r²SCAN gives AuAgCu8 (space group P2/m, no. 10) a volume of 12.9 Å³/atom.
SevenNet-l3i5 (machine-learned potential) predicts that ZrNi2Ge (space group P63/mmc) has a heat of formation of -0.63 eV per atom.
GGA-PBEsol predicts that USb2 (space group Pnma, no. 62) has a total magnetic moment per atom of 0.70 μ_B/atom.
PET-MAD-S 1.6+D3(BJ) (machine-learned potential) gives Ag2In4BiSbS4 (space group C222) a Voigt–Reuss–Hill shear modulus of 11.58 GPa, an E_VRH of 32.27 GPa, a Hill-averaged Poisson ratio of 0.394, a longitudinal wave speed c_L in a polycrystal of 3.417 km/s, a speed of sound (shear waves, polycrystal) of 1.431 km/s and a Debye temperature Θ_D from the average sound velocity of 159.2 K.
evGW@r²SCAN predicts that SnI2 (space group Pnma, no. 62) has a calculated lowest direct band-gap energy E_dir of 3.170 eV. In experiments on SnI2 (layered 2H-PbI2 type (1T) monolayer, P-3m1), the band gap is 2.9 eV (monolayer, film, scanning tunnelling spectroscopy).
r²SCAN gives Ni8Fe2Mn (space group C2/m, no. 12) (+2.4% uniaxial deformation along [100]) a density of states N(E) averaged over approximately E_F ± 0.4 eV of 0.753 states/eV per atom, a spin polarisation near the Fermi level of -60.64 % and a largest atomic spin magnetic moment of 3.567 Bohr magnetons.
GGA-PBEsol gives Cu2V (space group Cmcm, no. 63) a crystal density of 8.182 g/cm3, an average nearest-neighbor distance of 2.513 angstrom, a cell parameter a of 7.608 angstrom, a lattice parameter b of 4.532 angstrom, a lattice parameter c of 4.192 angstrom and an avg. NN distance at the Cu site (10 neighbors) of 2.564 angstrom.
TASK gives YBO3 (space group R-3c) a calculated band gap of 7.00 eV.